With optB86b-vdW, we obtain for AgCo$_{3}$Pd$_{2}$Sb$_{6}$ [R$\bar{3}$, rhombohedral] a DOS within ~0.4 eV of E$_{F}$ of 0.643 states/eV per atom.

Calculations on RhCoNi4Al6 [Pmm2] with HSEsol yield a DOS within ~0.4 eV of E$_{F}$ of 0.233 states/eV per atom, a degree of spin polarisation around E$_{F}$ of 1.95 % and a largest local spin magnetic moment μ$_{spin}$ of 1.411 Bohr magnetons.

With MVS, we obtain for Zr4SnSe5Te5 [P3m1] a DOS within ~0.4 eV of E$_{F}$ of 0.151 states/eV per atom.

Calculations on a Zn-for-Nb substitution in D022 niobium trialuminide (1 out of 9) with PBEsol yield a DOS within ~0.4 eV of E$_{F}$ of 0.227 states/eV per atom.

With rMS-RPBEl, we obtain for NbAu2 [P6/mmm] a DOS within ~0.4 eV of E$_{F}$ of 0.353 states/eV per atom.

With HSE06, we obtain for a Si-for-C substitution (next to 3 Ta and 3 Zr) in C$_{5}$Ta$_{2}$WZr$_{2}$ [C2/m, monoclinic] (1 out of 15) a DOS within ~0.4 eV of E$_{F}$ of 0.208 states/eV per atom.

Calculations on a neutral Ti antisite on the Pt site (site 2 of 4) in GePt$_{9}$Ti$_{2}$ [P4/mmm, tetragonal] (24-atom host supercell) with r²SCAN+D3(BJ)-ATM yield a DOS within ~0.4 eV of E$_{F}$ of 0.594 states/eV per atom.

With PBEsol, we obtain for CaNi$_{4}$Sn$_{6}$ [I$\bar{4}$2m, tetragonal] a DOS within ~0.4 eV of E$_{F}$ of 0.537 states/eV per atom.

With PBEsol, we obtain for the neutral In vacancy in In$_{2}$Se (indium(I) selenide) [P6$_{3}$/mmc, hexagonal] (24-atom host supercell) a DOS within ~0.4 eV of E$_{F}$ of 0.270 states/eV per atom.

With LDA, we obtain for CuFeSb [R$\bar{3}$m, rhombohedral] a DOS within ~0.4 eV of E$_{F}$ of 0.771 states/eV per atom, a degree of spin polarisation around E$_{F}$ of -37.26 % and a largest local spin magnetic moment μ$_{spin}$ of 1.742 Bohr magnetons. As measured, CuFeSb (P4/nmm) has an ordered moment of 1.5 μB (for Fe, neutron powder diffraction).

Calculations on a Nb-for-Mo substitution (site 2 of 4) in Mo$_{15}$Ta [Pm$\bar{3}$m, cubic] (1 out of 30) with r²SCAN+SOC yield a DOS within ~0.4 eV of E$_{F}$ of 0.519 states/eV per atom.

With r²SCAN+SOC, we obtain for the neutral Pb vacancy in CaO$_{6}$Pb$_{2}$Pt [Cmmm, orthorhombic] (30-atom host supercell) a DOS within ~0.4 eV of E$_{F}$ of 0.409 states/eV per atom.

Calculations on the neutral Ga vacancy (site 3 of 3) in Ga$_{5}$InMg$_{6}$ [C2/m, monoclinic] (24-atom host supercell) with HSE06 yield a DOS within ~0.4 eV of E$_{F}$ of 0.332 states/eV per atom.

With PBEsol, we obtain for NiAl$_{2}$O$_{4}$ (nickel aluminate) [I4$_{1}$/amd, tetragonal] a DOS within ~0.4 eV of E$_{F}$ of 0.430 states/eV per atom, a degree of spin polarisation around E$_{F}$ of -99.95 % and a largest local spin magnetic moment μ$_{spin}$ of 1.530 Bohr magnetons.

With r²SCAN+D3(BJ)+SOC, we obtain for the neutral Mg vacancy in Cu$_{2}$MgS$_{4}$Sb [I$\bar{4}$2m, tetragonal] (32-atom host supercell) a DOS within ~0.4 eV of E$_{F}$ of 0.231 states/eV per atom.

Calculations on HfZrTi6N8 [Fmmm] with mBEEF yield a DOS within ~0.4 eV of E$_{F}$ of 0.399 states/eV per atom.

With PBEsol, we obtain for Hf6ZrCN6 [Cm] a DOS within ~0.4 eV of E$_{F}$ of 0.272 states/eV per atom.

Calculations on BiCoLa$_{3}$ [I4/mcm, tetragonal] with HSE06 yield a DOS within ~0.4 eV of E$_{F}$ of 0.496 states/eV per atom.

Calculations on the neutral Ge vacancy in Au$_{4}$GeZn [Fddd, orthorhombic] (36-atom host supercell) with rev-vdW-DF2 yield a DOS within ~0.4 eV of E$_{F}$ of 0.360 states/eV per atom.

Calculations on a Zn-for-Hf substitution in rock-salt hafnium nitride [Fm$\bar{3}$m, cubic] (1 out of 16) with r²SCAN yield a DOS within ~0.4 eV of E$_{F}$ of 0.280 states/eV per atom.

Calculations on a neutral native Si interstitial in Pt$_{7}$Si$_{2}$Zn [I4/mmm, tetragonal] (30-atom host supercell) with PBEsol yield a DOS within ~0.4 eV of E$_{F}$ of 0.380 states/eV per atom.

Calculations on the neutral As vacancy (site 1 of 2) in As$_{3}$TeY$_{4}$ [P6$_{3}$/mmc, hexagonal] (48-atom host supercell) with r²SCAN+SOC yield a DOS within ~0.4 eV of E$_{F}$ of 0.299 states/eV per atom.

With HSE06, we obtain for a Mo-for-Hf substitution in CuHfIrSc [F$\bar{4}$3m, cubic] (1 out of 8) a DOS within ~0.4 eV of E$_{F}$ of 0.491 states/eV per atom.

With PBEsol, we obtain for FeV$_{11}$ [Immm, orthorhombic] a DOS within ~0.4 eV of E$_{F}$ of 1.331 states/eV per atom, a modulus of rigidity (Hill average) of 45.39 GPa, a VRH Young's modulus of 126.9 GPa, a polycrystalline Poisson's ratio ν (Hill average) of 0.398, a longitudinal sound velocity v$_{l}$ (polycrystalline) of 6.290 km s⁻¹ and a transverse sound velocity v$_{t}$ of the polycrystalline aggregate of 2.589 km s⁻¹.